First-principles data

crystal  space group  system  theory  remark  result  expt.
Y-Au-Al-Sn compound Y2Au3Al4Sn  C222, orthorhombic  substitutional Zn impurity at the Al site (site 1 of 3), 1 out of 12  HISS  -  density of states within about 0.4 eV of the Fermi level 0.261 states/eV per atom  -
TiIrRhGa  I-4m2  neutral Ga vacancy, 32-atom cell  DFT-PBEsol  -  density of states within about 0.4 eV of the Fermi level 0.360 states/eV per atom  -
Al6As6GaSb  R3m, rhombohedral  neutral Ga-on-As antisite defect (site 6 of 6), supercell size: 42 atoms  r2SCANh  doubtful: the moment doesn't fit the electron count, so bands are partly filled on this k-mesh  theoretical widest gap near the Fermi level 0.270 eV; theoretical gap between filled and empty levels 0.000 eV; net spin moment of the cell 0.999 μB; largest spin moment on one atom 0.115 μB  -
Dy-Al compound DyAl  Pm-3m, cubic  (110) face, film thickness 5.0 Å  DFT-PBEsol  -  surface energy 1.0 J/m²  -
Mg-Ni-In compound Mg2NiIn8  P4/mmm, tetragonal  neutral interstitial C, supercell size: 33 atoms  HSE12  -  density of states within about 0.4 eV of the Fermi level 0.328 states/eV per atom  -
Ag3Al5  P4/mmm  (110) surface, 8.1 Å film  DFT-r2SCAN  -  mean distance to the nearest neighbour 2.801 Å; distance between the film's outermost nuclei 6.026 Å; shortest distance between two atoms 2.783 Å  -
SnPtGe (tin platinum germanide)  F-43m, cubic  -  HISS  -  theoretical band gap 0.0 eV  -
RbK3Au2Sb2  Pm  neutral Au vacancy, 32-atom cell, from the pure elements  DFT (LDA)  doubtful: it includes the strain energy of another functional's geometry  formation energy 1.2 eV  -
Ni-Pd-Sn compound Ni2PdSn4  P1, triclinic  -  DFT-r2SCAN  -  density 8.849 g/cm³; mean distance to the nearest neighbour 2.627 Å; lattice constant a 6.534 Å; lattice constant b 6.707 Å; lattice constant c 6.717 Å; mean distance from Ni to its 8 nearest neighbours 2.682 Å  -
Sc2CuAl  P4/mmm  neutral Sc vacancy, 32-atom cell  DFT-HSE06  -  density of states within about 0.4 eV of the Fermi level 0.475 states/eV per atom  -
TiSn2Pt2Se10  C2/m  sheet, 2 layers  rVV10  -  density of states within about 0.2 eV of the Fermi level 0.219 states/eV per atom  -
Zr3TiCu2Au6  I4mm  -  PET-OMat-S (machine-learned potential)  -  shear modulus (Hill average) 39.66 GPa; Young's modulus (Hill average) 108.5 GPa; highest zone-centre vibration of the computed cell 204.7 cm⁻¹; energy of mixing from Zr2CuAu3 and Ti2CuAu3 in the P4mm structure 9.876 meV/atom; Poisson's ratio (Hill average) 0.368; longitudinal speed of sound in a polycrystal 3.876 km/s  -
Cd3SeTe2  Cc, monoclinic  (010) face, film thickness 6.7 Å  DFT-HSE06  -  ionization energy 5.8 eV  -
Ba2LaHfO6 (barium lanthanum hafnium oxide)  C2/m, monoclinic  substitutional Nb impurity at the Hf site, 1 out of 4  DFT-PBEsol  -  density of states within about 0.4 eV of the Fermi level 0.757 states/eV per atom  -
Ba2GaSnAs (barium gallium tin arsenide)  P21/m, monoclinic  (100) face, film thickness 7.5 Å  HSE12s+SOC  -  theoretical smallest direct gap 0.570 eV  -
Sc-Hf-Zr-Ir compound Sc3Hf2ZrIr6  Cmmm, orthorhombic  -  PET-OMat-S (machine-learned potential)  -  transverse speed of sound in a polycrystal 2.202 km/s; elastic Debye temperature 283.6 K  -
cesium magnesium iodide (CsMgI3)  P63/mmc, hexagonal  (10-10) face, film thickness 14.1 Å  DFT-r2SCAN  -  electron affinity 1.6 eV  -
Ti-Au-Al compound TiAuAl2  P4/mmm, tetragonal  -  r2SCAN+SOC  -  density of states within about 0.4 eV of the Fermi level 0.438 states/eV per atom  -
LaCuGa  P-62m  (10-10) surface, 6.1 Å film  DFT-HSE06  -  work function 2.5 eV  -
Ti6RhNi5  C2/m  (100) surface, 6.4 Å film  DFT-r2SCAN  -  theoretical band gap 0.0 eV  -
dicobalt boride (Co2B)  I4/mcm, tetragonal  -  DFT-r2SCAN  -  volume 9 Å³ per atom  volume 8.85 Å³/atom (diffraction)
Cd2Hg2SiGeSe8  C2  -  DFT-PBEsol  -  volume 26 Å³ per atom  -
Pd-Zn-In compound Pd2ZnIn  P4/mmm, tetragonal  substitutional Cd impurity at the In site, 1 out of 8  DFT-r2SCAN  -  density of states within about 0.4 eV of the Fermi level 0.358 states/eV per atom  -
Pd3As2 (palladium arsenide)  Ibam, orthorhombic  (010) face, film thickness 10.2 Å  DFT-PBEsol  -  density of states within about 0.2 eV of the Fermi level 0.473 states/eV per atom  -